Relaxed structures from a DFT study of interstitial Mn in InSe (R3m)

They can include metastable forms and reference structures, such as a clean host or a free molecule. Learned potentials proposed many of the starting structures, and made any amorphous part.

A periodic cell (In24MnSe24, charge +3), relaxed in r2SCAN+rVV10 with forces of up to 0.17 eV/Å left:
49
Lattice="-8.0384 2.3205 -8.4174 -2.0096 -8.1217 -8.4174 -10.048 1.1602 8.4174" pbc="T T T"
In -10.088 -5.845 -13.987
Se -10.044 -3.528 -12.714
Se -10.046 -5.813 -9.693
Se -6.007 -5.823 -9.709
Se -12.068 -2.341 -9.689
Se -8.032 -2.311 -9.716
In -12.077 -4.685 -8.456
In -8.022 -4.642 -8.456
In -16.062 -4.664 -8.444
In -19.976 -4.585 -8.359
In -10.052 -1.333 -8.358
In -14.066 -1.168 -8.4
In -7.974 -4.614 -5.666
In -16.174 -4.667 -5.629
In -11.962 -4.69 -5.643
In -3.943 -4.698 -5.634
In -18.141 -1.249 -5.637
In -14.071 -1.183 -5.625
In -10.037 -1.209 -5.563
In -6.047 -1.081 -5.632
In -12.089 2.323 -5.564
Se -14.055 -6.016 -4.39
Se -5.982 -5.76 -4.353
Se -12.076 -2.392 -4.35
Se -16.091 -2.344 -4.356
Se -3.816 -2.222 -4.389
Se -9.967 -5.781 -4.335
Se -7.967 -2.33 -4.338
Se -14.117 1.136 -4.333
Se -10.088 1.12 -4.336
Se -6.054 1.159 -4.277
Se -14.18 -1.235 -1.419
Se -9.969 -1.218 -1.41
Se -12.068 2.42 -1.428
Se -12.061 -4.649 -1.278
Se -6.042 -1.184 -1.289
Se -16.076 2.31 -1.287
Se -8.04 -4.652 -1.241
Se -2.016 -1.181 -1.085
In -12.083 -0.008 -0.539
In -14.067 -3.479 -0.023
In -10.05 -3.467 -0.029
In -16.069 -0.009 -0.025
In -8.06 -0.016 -0.037
In -4.168 0.054 0.058
In -12.098 0.013 2.224
In -7.993 0.074 2.772
Se -10.237 -1.06 3.951
Mn -12.02 -0.006 5.016

A periodic cell (In24MnSe24, charge +3, atomic moments summing to 3.9 μB), relaxed in r2SCAN+rVV10 with forces of up to 0.11 eV/Å left:
49
Lattice="-8.0384 2.3205 -8.4174 -2.0096 -8.1217 -8.4174 -10.048 1.1602 8.4174" pbc="T T T"
In -10.026 -5.806 -14.075
Se -10.058 -3.477 -12.832
Se -10.074 -5.81 -9.765
Se -6.043 -5.848 -9.782
Se -8.081 -2.319 -9.778
Se -12.15 -2.261 -9.612
In -16.049 -4.68 -8.459
In -12.08 -4.687 -8.454
In -8.044 -4.653 -8.549
In -10.01 -1.131 -8.45
In -14.063 -1.152 -8.076
In -8.066 -4.679 -5.769
In -3.973 -4.682 -5.786
In -6.016 -1.106 -5.802
In -16.067 -4.638 -5.652
In -12.058 -4.641 -5.648
In -10.104 -1.136 -5.629
In -12.057 2.261 -5.624
In -14.068 -1.159 -5.316
Se -7.956 -2.357 -4.459
Se -4.089 -2.372 -4.452
Se -14.064 -5.805 -4.373
Se -10.025 -5.791 -4.41
Se -6.012 -5.738 -4.434
Se -6.014 1.126 -4.409
Se -10.02 1.163 -4.356
Se -16.143 -2.367 -4.298
Se -11.986 -2.374 -4.28
Se -14.076 1.242 -4.277
Mn -6.03 -3.434 -2.86
Se -14.07 -1.172 -1.367
Se -16.062 2.37 -1.351
Se -12.009 -4.663 -1.339
Se -1.995 -1.155 -1.3
Se -10.068 -1.148 -1.321
Se -12.053 2.292 -1.321
Se -7.916 -4.572 -1.216
Se -6.026 -1.26 -1.199
In -14.065 -3.509 -0.153
In -16.089 0.014 -0.167
In -12.032 -6.958 -0.038
In -10.064 -3.445 -0.045
In -12.1 -0.027 -0.049
In -8.096 0.013 -0.041
In -3.97 0.014 -0.022
In -10.036 -3.49 2.76
In -12.008 0.025 2.765
In -8.035 0.002 2.766
Se -10.041 -1.173 4.031

A periodic cell (In24MnSe24, charge +1, atomic moments summing to 4 μB), relaxed in r2SCAN+rVV10 with forces of up to 0.23 eV/Å left:
49
Lattice="-8.0384 2.3205 -8.4174 -2.0096 -8.1217 -8.4174 -10.048 1.1602 8.4174" pbc="T T T"
In -10.049 -5.815 -14.076
Se -10.061 -3.475 -12.828
Se -6.058 -5.86 -9.771
Se -10.072 -5.819 -9.766
Se -12.19 -2.306 -9.742
Se -8.154 -2.294 -9.748
In -12.086 -4.684 -8.47
In -8.053 -4.636 -8.538
In -10.151 -1.053 -8.457
In -16.072 -4.678 -8.438
In -14.009 -1.189 -8.093
In -8.026 -4.708 -5.764
In -4.003 -4.689 -5.761
In -6.056 -1.134 -5.786
In -12.034 -4.609 -5.669
In -16.081 -4.645 -5.641
In -9.991 -1.133 -5.647
In -12.024 2.317 -5.637
In -14.034 -1.183 -5.343
Se -4.049 -2.342 -4.483
Se -14.04 -5.788 -4.396
Se -10.021 -5.804 -4.427
Se -6.009 -5.708 -4.363
Se -7.872 -2.461 -4.369
Se -6.03 1.111 -4.4
Se -10.035 1.171 -4.359
Se -16.14 -2.366 -4.297
Se -11.946 -2.356 -4.301
Se -14.049 1.222 -4.315
Mn -5.975 -3.329 -2.8
Se -14.101 -1.178 -1.352
Se -1.965 -1.101 -1.401
Se -12.025 -4.65 -1.322
Se -10.071 -1.159 -1.328
Se -12.078 2.291 -1.321
Se -16.073 2.357 -1.342
Se -7.936 -4.58 -1.191
Se -6.034 -1.271 -1.2
In -14.091 -3.519 -0.123
In -16.142 0.005 -0.144
In -12.108 -0.033 -0.058
In -10.066 -3.451 -0.024
In -8.105 0.008 -0.033
In -3.941 -0.033 -0.019
In -11.989 0.036 2.742
In -10.038 -3.489 2.766
In -8.022 -0.02 2.762
Se -10.036 -1.166 4.036
In -10.038 1.162 8.386

A periodic cell (In24MnSe24, charge -1, atomic moments summing to 3.8 μB), relaxed in r2SCAN+rVV10 with forces of up to 0.19 eV/Å left:
49
Lattice="-8.0384 2.3205 -8.4174 -2.0096 -8.1217 -8.4174 -10.048 1.1602 8.4174" pbc="T T T"
In -10.101 -5.8 -14.118
Se -10.098 -3.496 -12.803
Se -12.015 -2.367 -9.753
Se -6.012 -6.047 -9.667
Se -10.064 -5.817 -9.712
Se -7.996 -2.427 -9.721
In -7.969 -4.782 -8.478
In -16.039 -4.677 -8.453
In -12.068 -4.658 -8.455
In -9.996 -1.155 -8.525
In -4.104 -4.77 -8.424
In -13.752 -0.815 -8.215
In -7.991 -4.694 -5.692
In -16.053 -4.614 -5.675
In -12.048 -4.609 -5.677
In -10.116 -1.083 -5.734
In -6.036 -1.135 -5.705
In -4.106 -4.683 -5.631
In -18.096 -1.199 -5.606
In -14.097 -1.143 -5.474
Se -10.043 -5.841 -4.472
Se -8.058 -2.336 -4.481
Se -6.033 1.197 -4.475
Se -14.039 -5.779 -4.391
Se -4.003 -2.275 -4.425
Se -10.041 1.149 -4.393
Se -13.98 1.245 -4.356
Se -16.137 -2.384 -4.275
Se -11.994 -2.333 -4.35
Se -6.066 -5.387 -4.011
Mn -6.24 -3.284 -2.451
Se -6.207 -0.873 -1.83
Se -1.892 -1.227 -1.477
Se -12.064 -4.649 -1.265
Se -14.079 -1.251 -1.276
Se -10.102 -1.208 -1.301
Se -16.052 2.3 -1.3
Se -12.046 2.27 -1.313
Se -8.052 -4.632 -1.192
In -4.106 -0.503 -0.062
In -8.033 -0.068 -0.122
In -16.078 -0.033 -0.064
In -10.071 -3.491 0.032
In -12.088 -0.047 -0.023
In -7.93 -0.058 2.689
In -3.936 0.282 2.726
In -11.998 0.031 2.762
Se -9.98 -1.157 3.988
In -10.073 1.117 8.352

A periodic cell (In24MnSe24, atomic moments summing to 4.6 μB), relaxed in r2SCAN+rVV10 with forces of up to 0.17 eV/Å left:
49
Lattice="-8.0384 2.3205 -8.4174 -2.0096 -8.1217 -8.4174 -10.048 1.1602 8.4174" pbc="T T T"
In -10.084 -5.812 -14.06
Se -10.035 -3.457 -12.827
Se -12.168 -2.477 -9.901
Se -6.118 -5.735 -9.754
Se -10.051 -5.846 -9.742
Se -8.311 -2.179 -9.667
In -12.11 -4.75 -8.483
In -8.128 -4.511 -8.504
In -6.204 -1.165 -8.489
In -2.049 -8.105 -8.447
In -16.091 -4.691 -8.397
In -10.464 -0.84 -8.407
In -13.803 -1.206 -8.126
In -3.979 -4.689 -5.768
In -12.017 -4.582 -5.684
In -8.051 -4.648 -5.733
In -6.196 -1.167 -5.707
In -9.71 -1.052 -5.682
In -11.996 2.204 -5.748
In -16.1 -4.661 -5.613
In -13.958 -1.247 -5.38
Se -6.017 -5.809 -4.488
Se -4.051 -2.346 -4.495
Se -14.023 -5.767 -4.4
Se -10.031 -5.835 -4.443
Se -11.815 -2.324 -4.373
Se -6.065 1.118 -4.372
Se -14.022 1.182 -4.382
Se -16.119 -2.35 -4.315
Se -10.069 1.263 -4.292
Se -7.791 -2.576 -4.115
Mn -5.889 -3.572 -2.827
Se -1.972 -0.965 -1.52
Se -12.019 -4.62 -1.32
Se -10.079 -1.161 -1.324
Se -14.157 -1.144 -1.305
Se -16.101 2.344 -1.285
Se -12.129 2.256 -1.312
Se -5.983 -1.291 -1.23
Se -7.894 -4.609 -1.122
In -14.091 -3.493 -0.124
In -8.061 -0.043 -0.054
In -3.947 0.04 -0.114
In -10.037 -3.459 -0.028
In -12.123 -0.048 -0.032
In -8.005 -0.039 2.733
In -10.021 -3.481 2.756
In -11.994 0.033 2.764
Se -10.013 -1.161 4.03

A periodic cell (In24MnSe24, charge +2, atomic moments summing to 4.6 μB), relaxed in r2SCAN+rVV10 with forces of up to 0.15 eV/Å left:
49
Lattice="-8.0384 2.3205 -8.4174 -2.0096 -8.1217 -8.4174 -10.048 1.1602 8.4174" pbc="T T T"
In -10.026 -5.8 -14.074
Se -10.062 -3.468 -12.823
Se -6.043 -5.855 -9.784
Se -10.075 -5.815 -9.77
Se -8.085 -2.322 -9.784
Se -12.153 -2.26 -9.608
In -16.06 -4.684 -8.458
In -8.045 -4.656 -8.548
In -12.079 -4.695 -8.448
In -10.006 -1.132 -8.442
In -14.07 -1.165 -8.067
In -8.065 -4.673 -5.778
In -3.97 -4.68 -5.797
In -6.022 -1.099 -5.808
In -16.071 -4.637 -5.658
In -12.05 -4.638 -5.652
In -10.099 -1.132 -5.631
In -12.055 2.262 -5.626
In -14.07 -1.162 -5.313
Se -7.951 -2.355 -4.454
Se -4.09 -2.367 -4.461
Se -14.061 -5.801 -4.379
Se -10.017 -5.785 -4.407
Se -6.009 -5.731 -4.439
Se -6.013 1.126 -4.401
Se -10.02 1.166 -4.35
Se -16.147 -2.369 -4.292
Se -11.981 -2.37 -4.279
Se -14.072 1.245 -4.278
Mn -6.002 -3.429 -2.854
Se -14.076 -1.174 -1.375
Se -16.071 2.368 -1.358
Se -12.011 -4.668 -1.347
Se -10.067 -1.156 -1.325
Se -1.996 -1.156 -1.298
Se -12.059 2.292 -1.321
Se -7.915 -4.573 -1.221
Se -6.026 -1.272 -1.189
In -14.063 -3.512 -0.155
In -16.095 0.013 -0.165
In -12.103 -0.034 -0.051
In -12.03 -6.955 -0.025
In -10.069 -3.451 -0.039
In -8.102 0.011 -0.033
In -3.968 0.012 -0.015
In -10.039 -3.487 2.758
In -12.004 0.03 2.753
In -8.033 0.005 2.764
Se -10.041 -1.166 4.033

A periodic cell (In24MnSe24, charge +2, atomic moments summing to 4.5 μB), relaxed in r2SCAN+rVV10 with forces of up to 0.18 eV/Å left:
49
Lattice="-8.0384 2.3205 -8.4174 -2.0096 -8.1217 -8.4174 -10.048 1.1602 8.4174" pbc="T T T"
In -10.084 -5.787 -14.033
Se -10.093 -3.455 -12.803
Se -6.105 -5.822 -9.762
Se -8.129 -2.311 -9.762
Se -10.094 -5.782 -9.726
Se -12.094 -2.259 -9.611
In -16.123 -4.637 -8.471
In -8.072 -4.617 -8.458
In -12.12 -4.744 -8.394
In -14.2 -1.199 -8.296
In -10.002 -1.202 -8.284
In -4.067 -4.81 -5.779
In -6.223 -1.061 -5.775
In -16.121 -4.636 -5.678
In -8.056 -4.608 -5.668
In -12.098 -4.603 -5.597
In -14.133 -1.159 -5.525
In -10.08 -1.153 -5.512
In -12.105 2.342 -5.514
Se -4.042 -2.303 -4.795
Se -14.113 -5.803 -4.386
Se -10.061 -5.776 -4.399
Se -16.169 -2.34 -4.359
Se -6.058 1.16 -4.382
Se -6.056 -5.743 -4.343
Se -12.103 -2.318 -4.305
Se -8.028 -2.316 -4.334
Se -14.119 1.172 -4.301
Se -10.06 1.19 -4.319
Mn -4.055 -2.304 -2.326
Se -12.086 -4.644 -1.37
Se -10.059 -1.163 -1.372
Se -16.124 2.358 -1.372
Se -12.097 2.368 -1.361
Se -8.071 -4.621 -1.304
Se -14.125 -1.153 -1.331
Se -6.025 -1.167 -1.196
Se -2.09 -1.163 -1.172
In -14.116 -3.501 -0.131
In -10.102 -3.464 -0.057
In -16.153 0.033 -0.128
In -12.087 0.017 -0.148
In -11.975 -6.877 0.003
In -8.188 0.057 0.008
In -4.066 0.125 0.133
In -11.931 0.109 2.621
In -10.097 -3.468 2.735
In -8.05 0.005 2.805
Se -10.091 -1.147 4.02

A periodic cell (In24MnSe24, charge +1, atomic moments summing to 4 μB), relaxed in r2SCAN+rVV10 with forces of up to 0.24 eV/Å left:
49
Lattice="-8.0384 2.3205 -8.4174 -2.0096 -8.1217 -8.4174 -10.048 1.1602 8.4174" pbc="T T T"
In -10.056 -5.809 -14.057
Se -10.103 -3.534 -12.712
Se -10.065 -5.928 -9.763
Se -12.12 -2.364 -9.761
Se -8.062 -2.372 -9.757
Se -6.014 -5.83 -9.727
In -10.087 -1.175 -8.573
In -16.107 -4.669 -8.467
In -12.047 -4.709 -8.536
In -8.088 -4.721 -8.516
In -6.092 -1.203 -8.453
In -4.065 -4.628 -8.42
In -8.036 2.274 -8.435
In -12.056 -4.725 -5.76
In -10.057 -1.117 -5.804
In -8.051 -4.711 -5.734
In -16.063 -4.627 -5.674
In -14.172 -1.08 -5.701
In -5.984 -1.13 -5.654
In -4.021 -4.666 -5.631
In -18.09 -1.142 -5.377
Se -12.032 -2.364 -4.516
Se -8.104 -2.344 -4.458
Se -14.053 -5.813 -4.423
Se -6.058 -5.816 -4.397
Se -4.025 -2.337 -4.372
Se -10.052 1.112 -4.398
Se -6.009 1.171 -4.387
Se -16.016 -2.358 -4.316
Se -14.041 1.127 -4.336
Se -10.053 -5.567 -4.231
Mn -10.168 -3.252 -2.917
Se -5.971 -1.159 -1.393
Se -10.134 -1.283 -1.295
Se -14.121 -1.179 -1.312
Se -2.006 -1.136 -1.334
Se -16.096 2.282 -1.308
Se -12.094 2.289 -1.333
Se -11.997 -4.591 -1.196
Se -8.141 -4.581 -1.237
In -6.031 -3.426 -0.076
In -8.014 -0.138 0.001
In -12.147 -0.015 -0.026
In -4.021 -0.02 -0.027
In -10.048 -3.467 0.286
In -12.042 -0.039 2.775
In -4.034 -0.028 2.763
In -7.986 0.101 2.821
Se -10.027 -1.089 4.119

A periodic cell (In24MnSe24, charge +1, atomic moments summing to 3.8 μB), relaxed in r2SCAN+rVV10 with forces of up to 0.25 eV/Å left:
49
Lattice="-8.0384 2.3205 -8.4174 -2.0096 -8.1217 -8.4174 -10.048 1.1602 8.4174" pbc="T T T"
In -10.064 -5.812 -14.003
Se -10.071 -3.475 -12.78
Se -9.972 -5.839 -9.85
Se -12.073 -2.236 -9.831
Se -6.041 -5.79 -9.703
Se -8.05 -2.31 -9.708
In -12.077 -4.661 -8.854
In -8.071 -4.634 -8.454
In -16.078 -4.642 -8.438
In -10.078 -1.18 -8.447
In -8.048 2.192 -8.355
In -4.145 -4.581 -8.345
In -12.102 -4.601 -6.089
In -8.061 -4.586 -5.656
In -16.088 -4.609 -5.637
In -4.065 -4.616 -5.575
In -18.092 -1.144 -5.573
In -14.101 -1.148 -5.641
In -10.04 -1.149 -5.649
In -6.024 -1.135 -5.647
Se -10.062 -5.774 -4.356
Se -6.089 -5.793 -4.362
Se -8.037 -2.289 -4.366
Se -4.019 -2.281 -4.357
Se -14.122 1.188 -4.409
Se -10.084 1.163 -4.363
Se -6.017 1.169 -4.359
Se -14.172 -5.853 -4.268
Se -16.072 -2.313 -4.335
Se -12.066 -2.119 -4.229
Mn -12.16 -4.516 -3.546
Se -12.169 2.265 -1.421
Se -8.045 -4.634 -1.278
Se -14.084 -1.166 -1.281
Se -10.047 -1.155 -1.281
Se -6.04 -1.153 -1.261
Se -2.021 -1.164 -1.275
Se -16.086 2.328 -1.287
Se -12.064 -4.635 -1.022
In -6.018 -3.485 -0.02
In -16.088 0.006 -0.015
In -12.07 0.007 -0.032
In -8.047 0.038 -0.029
In -4.026 0.012 -0.007
In -9.944 -3.409 0.07
In -12.049 -0.008 2.767
In -8.105 0.018 2.76
In -4.048 0.015 2.771
Se -10.061 -1.137 4.088

A periodic cell (In24MnSe24, atomic moments summing to 4.5 μB), relaxed in r2SCAN+rVV10 with forces of up to 0.13 eV/Å left:
49
Lattice="-8.0384 2.3205 -8.4174 -2.0096 -8.1217 -8.4174 -10.048 1.1602 8.4174" pbc="T T T"
In -9.978 -5.768 -14.047
Se -9.922 -3.457 -12.765
Se -12.074 -2.323 -9.785
Se -10.033 -5.784 -9.684
Se -6.074 -5.772 -9.604
Se -8.068 -2.357 -9.576
In -16.143 -4.706 -8.511
In -12.079 -4.605 -8.48
In -8.107 -4.675 -8.265
In -4.042 -4.715 -8.281
In -6.128 -1.131 -8.26
In -10.521 -0.948 -8.166
In -13.067 -0.589 -6.26
In -16.035 -4.655 -5.73
In -12.024 -4.563 -5.695
In -7.991 -4.648 -5.483
In -3.946 -4.602 -5.507
In -9.799 -1.206 -5.507
In -5.96 -1.13 -5.487
Se -15.823 -2.198 -4.811
Se -14.023 -5.768 -4.427
Se -10.079 -5.835 -4.395
Se -11.992 -2.265 -4.429
Se -13.992 1.169 -4.44
Se -3.887 -2.255 -4.317
Se -9.957 1.2 -4.348
Se -5.949 1.239 -4.326
Se -5.936 -5.679 -4.167
Se -7.86 -2.371 -4.154
Mn -16.207 -2.356 -2.38
Se -8.273 -4.794 -1.5
Se -10.063 -1.173 -1.358
Se -6.039 -1.141 -1.365
Se -12.175 -4.648 -1.296
Se -2.012 -1.152 -1.27
Se -16.157 2.22 -1.297
Se -12.068 2.301 -1.337
Se -14.162 -1.196 -1.156
In -6.295 -3.622 -0.187
In -10.113 -3.515 -0.107
In -8.033 -0.023 -0.072
In -11.985 0.027 -0.034
In -0.016 -0.002 0.001
In -4.081 -0.399 0.2
In -10.007 -3.458 2.671
In -7.963 -0.021 2.712
In -11.977 0.026 2.756
In -3.931 0.184 2.905
Se -9.98 -1.173 3.994

A periodic cell (In24MnSe24, atomic moments summing to 4.6 μB), relaxed in r2SCAN+rVV10 with forces of up to 0.20 eV/Å left:
49
Lattice="-8.0384 2.3205 -8.4174 -2.0096 -8.1217 -8.4174 -10.048 1.1602 8.4174" pbc="T T T"
In -9.85 -5.786 -16.511
In -9.986 -5.848 -13.767
Se -9.981 -3.454 -12.738
Se -10.081 -5.874 -9.704
Se -6.045 -5.841 -9.712
Se -8.042 -2.394 -9.705
Se -12.008 -2.335 -9.7
In -12.131 -4.688 -8.499
In -16.264 -4.417 -8.466
In -6.03 -1.233 -8.46
In -8.074 -4.715 -8.434
In -4.048 -4.69 -8.439
In -14.04 -1.196 -8.444
In -10.008 -1.228 -8.384
In -12.078 -4.667 -5.721
In -15.952 -4.625 -5.687
In -5.982 -1.144 -5.661
In -3.956 -4.706 -5.644
In -7.952 -4.636 -5.64
In -14.074 -1.223 -5.645
In -10.035 -1.199 -5.595
In -12.029 2.275 -5.602
Se -10.034 -5.833 -4.439
Se -5.977 -5.831 -4.363
Se -12.054 -2.397 -4.371
Se -3.979 -2.362 -4.421
Se -7.974 -2.326 -4.372
Se -14.067 1.117 -4.385
Se -13.897 -5.976 -4.306
Se -16.059 -2.347 -4.348
Se -10.083 1.084 -4.266
Se -5.878 1.115 -4.322
Se -7.864 -4.56 -1.561
Se -16.174 2.274 -1.355
Se -12.076 -4.779 -1.286
Se -10.061 -1.324 -1.273
Se -14.056 -1.221 -1.31
Se -5.967 -1.18 -1.277
Se -12.197 2.331 -1.256
Se -1.877 -1.133 -1.115
In -8.065 -0.109 -0.069
In -12.036 -0.029 -0.084
In -9.897 -3.753 -0.027
In -4.006 -0.003 0.031
In -12.015 -0.087 2.692
In -8.022 -0.075 2.713
In -9.962 -3.449 2.76
Se -10.018 -1.029 4.16
Mn -10.065 1.186 5.648

A periodic cell (In24MnSe24, charge -1, atomic moments summing to 3.8 μB), relaxed in r2SCAN+rVV10 with forces of up to 0.10 eV/Å left:
49
Lattice="-8.0384 2.3205 -8.4174 -2.0096 -8.1217 -8.4174 -10.048 1.1602 8.4174" pbc="T T T"
In -10.107 -5.852 -14.018
Se -10.213 -3.577 -12.674
Se -10.107 -5.756 -9.73
Se -6.023 -5.809 -9.744
Se -8.12 -2.317 -9.699
Se -12.258 -2.237 -9.709
In -16.157 -4.584 -8.593
In -8.056 -4.662 -8.498
In -12.139 -4.549 -8.495
In -10.213 -1.192 -8.461
In -6.057 -1.215 -8.469
In -8.063 2.226 -8.381
In -16.112 -4.516 -5.774
In -8.033 -4.704 -5.725
In -4.003 -4.654 -5.7
In -12.076 -4.643 -5.717
In -13.867 -1.289 -5.739
In -10.123 -1.225 -5.669
In -5.978 -1.158 -5.686
In -18.196 -1.202 -5.414
Se -10.063 -5.872 -4.501
Se -6.003 -5.861 -4.509
Se -14.134 -5.768 -4.488
Se -8.004 -2.357 -4.476
Se -16.014 -2.319 -4.364
Se -4.001 -2.334 -4.401
Se -14.081 1.108 -4.419
Se -10.113 1.087 -4.379
Se -5.983 1.171 -4.446
Se -11.719 -2.602 -4.094
Mn -10.017 -3.577 -2.347
Se -7.947 -4.967 -1.929
Se -6.055 -1.079 -1.459
Se -14.089 -1.177 -1.359
Se -2.028 -1.185 -1.304
Se -10.075 -1.074 -1.338
Se -16.155 2.249 -1.318
Se -12.095 2.286 -1.296
Se -11.957 -4.663 -1.036
In -14.07 -3.47 -0.054
In -6.518 -3.413 -0.139
In -8.013 0.02 -0.09
In -4.073 -0.039 -0.087
In -12.113 -0.028 -0.035
In -9.482 -3.307 0.332
In -8.035 -0.132 2.696
In -4.059 -0.085 2.696
In -12.043 -0.007 2.748
Se -10.052 -1.089 4.103

A periodic cell (In24MnSe24, charge -1, atomic moments summing to 3.8 μB), relaxed in r2SCAN+rVV10 with forces of up to 0.15 eV/Å left:
49
Lattice="-8.0384 2.3205 -8.4174 -2.0096 -8.1217 -8.4174 -10.048 1.1602 8.4174" pbc="T T T"
In -10.053 -5.745 -14.064
Se -10.053 -3.425 -12.811
Se -6.115 -5.83 -9.68
Se -12.046 -2.459 -9.712
Se -8.07 -2.399 -9.744
Se -10.095 -6.025 -9.643
In -10.059 -1.165 -8.543
In -6.107 -1.174 -8.475
In -12.017 -4.775 -8.391
In -16.101 -4.712 -8.443
In -8.172 -4.734 -8.412
In -4.13 -4.676 -8.395
In -8.073 2.268 -8.42
In -10.057 -1.147 -5.765
In -14.17 -1.01 -5.77
In -16.103 -4.628 -5.672
In -6.034 -1.074 -5.695
In -12.077 2.266 -5.657
In -8.181 -4.851 -5.617
In -12.141 -4.671 -5.599
In -4.096 -4.661 -5.624
Se -16.137 -2.273 -4.49
Se -4.023 -2.307 -4.457
Se -14.163 -5.91 -4.429
Se -6.071 -5.877 -4.366
Se -10.021 1.157 -4.422
Se -6.042 1.204 -4.372
Se -7.813 -2.439 -4.31
Se -14.035 1.136 -4.323
Se -12.587 -2.463 -4.229
Se -10.17 -5.157 -3.901
Mn -10.217 -2.646 -3.649
Se -10.178 -1.301 -1.493
Se -5.899 -1.236 -1.496
Se -14.179 -1.217 -1.313
Se -2.016 -1.152 -1.346
Se -16.117 2.31 -1.329
Se -12.059 2.277 -1.281
Se -12.174 -4.688 -1.23
Se -8.043 -4.688 -1.24
In -5.979 -3.47 -0.114
In -12.129 -0.092 -0.107
In -10.107 -3.522 -0.027
In -8.017 -0.435 0.032
In -4.067 -0.06 -0.038
In -10.074 -3.34 2.739
In -12.009 -0.076 2.689
In -7.808 0.405 2.771
Se -9.933 -1.031 3.964

A periodic cell (In24MnSe24, atomic moments summing to 4.5 μB), relaxed in r2SCAN+rVV10 with forces of up to 0.13 eV/Å left:
49
Lattice="-8.0384 2.3205 -8.4174 -2.0096 -8.1217 -8.4174 -10.048 1.1602 8.4174" pbc="T T T"
In -10.054 -5.785 -14.053
Se -10.102 -3.516 -12.717
Se -10.035 -6.112 -9.681
Se -6.03 -5.832 -9.693
Se -12.033 -2.461 -9.742
Se -8.044 -2.425 -9.74
In -10.043 -1.192 -8.567
In -11.978 -4.824 -8.505
In -8.134 -4.784 -8.467
In -16.075 -4.662 -8.451
In -4.082 -4.633 -8.389
In -6.093 -1.208 -8.435
In -10.049 -1.102 -5.8
In -14.249 -0.963 -5.815
In -12.052 -4.729 -5.733
In -8.138 -4.717 -5.674
In -16.067 -4.616 -5.673
In -4.052 -4.661 -5.609
In -6.012 -1.13 -5.638
In -18.111 -1.089 -5.419
Se -12.135 -2.294 -4.638
Se -14.069 -5.8 -4.409
Se -6.096 -5.821 -4.393
Se -16.022 -2.309 -4.386
Se -8.103 -2.302 -4.434
Se -4.013 -2.323 -4.383
Se -10.06 1.137 -4.416
Se -6.011 1.189 -4.388
Se -14.045 1.138 -4.326
Se -10.115 -5.396 -4.054
Mn -10.43 -3.182 -2.906
Se -5.838 -1.234 -1.544
Se -10.19 -1.228 -1.373
Se -14.14 -1.193 -1.303
Se -1.964 -1.15 -1.329
Se -16.076 2.287 -1.288
Se -12.078 2.28 -1.316
Se -12.015 -4.571 -1.157
Se -8.096 -4.606 -1.233
In -5.956 -3.458 -0.15
In -4.021 -0.06 -0.052
In -7.914 -0.493 0.047
In -12.162 -0.026 -0.02
In -18.065 3.446 -0.008
In -9.966 -3.387 0.243
In -4.068 -0.03 2.749
In -12.014 -0.028 2.781
In -7.927 0.285 2.785
Se -9.983 -1.056 4.087

A periodic cell (In24MnSe24, atomic moments summing to 4.6 μB), relaxed in r2SCAN+rVV10 with forces of up to 0.18 eV/Å left:
49
Lattice="-8.0384 2.3205 -8.4174 -2.0096 -8.1217 -8.4174 -10.048 1.1602 8.4174" pbc="T T T"
In -10.115 -5.863 -14.051
Se -10.212 -3.575 -12.724
Se -6.01 -5.799 -9.759
Se -10.117 -5.748 -9.785
Se -8.133 -2.327 -9.738
Se -12.291 -2.221 -9.705
In -16.156 -4.705 -8.549
In -8.064 -4.667 -8.529
In -12.147 -4.569 -8.538
In -10.197 -1.166 -8.509
In -6.088 -1.221 -8.474
In -8.047 2.257 -8.416
In -12.098 -4.693 -5.767
In -8.051 -4.705 -5.75
In -4.062 -4.663 -5.69
In -16.086 -4.595 -5.74
In -13.911 -1.175 -5.661
In -10.126 -1.204 -5.723
In -6.003 -1.16 -5.679
In -18.133 -1.296 -5.405
Se -14.1 -5.839 -4.485
Se -10.084 -5.832 -4.472
Se -8.064 -2.37 -4.471
Se -6.064 -5.819 -4.424
Se -4.023 -2.345 -4.405
Se -10.113 1.073 -4.38
Se -14.112 1.181 -4.361
Se -6.013 1.167 -4.433
Se -15.953 -2.376 -4.347
Se -11.847 -2.558 -4.222
Mn -10.137 -3.655 -2.666
Se -8.115 -4.822 -1.619
Se -5.987 -1.015 -1.457
Se -14.103 -1.181 -1.354
Se -10.011 -1.268 -1.282
Se -2.034 -1.142 -1.314
Se -16.162 2.237 -1.345
Se -12.085 2.248 -1.338
Se -11.837 -4.568 -0.934
In -14.07 -3.471 -0.053
In -12.087 -0.077 -0.064
In -7.986 0.049 -0.12
In -6.33 -3.249 -0.03
In -4.03 0.02 -0.033
In -9.266 -3.281 0.411
In -12.059 -0.063 2.723
In -8.053 -0.143 2.673
In -4.065 -0.042 2.756
Se -10.055 -1.162 4.047
